DFT-PBEsol gives Ti2WZn (Fm-3m) an electron-phonon resistivity at 300 K of 38.6 uOhm cm.
DD-r2SCANH predicts that zinc-blende MgTe (under biaxial strain of -2% in the (111) plane) has a calculated electronic band gap of 3.95 eV. When unstrained MgTe (F-43m) is measured, the band gap is 3.5 eV (quoted in the Experimental column of Table 1).
DFT-PBEsol predicts that wurtzite TeZn (remark: doubtful) has an orientationally averaged electronic relative permittivity εr,∞ of 8.746 and a static refractive index n(0) averaged over directions of 2.957. Experiment gives TeZn (F-43m) an electronic permittivity of 7.28 (300 K) and a refractive index of 2.719 (at 2000 nm, 293 K, recommended fit to published measurements).
vdW-DF-C09 gives BaCO3 (Imm2) a V/N of 15.5 A^3/atom. Experimentally, BaCO3 (Pnma) has a volume of 15.23 Å³/atom (298 K, diffraction).